Computed values

compound  symmetry  theory  calculated VBM–CBM gap [eV]  experiment
LiI  No. 186  PBEsol+SOC  3.99  LiI (P63mc): optical gap = 6.12 eV (film, exciton spectrum)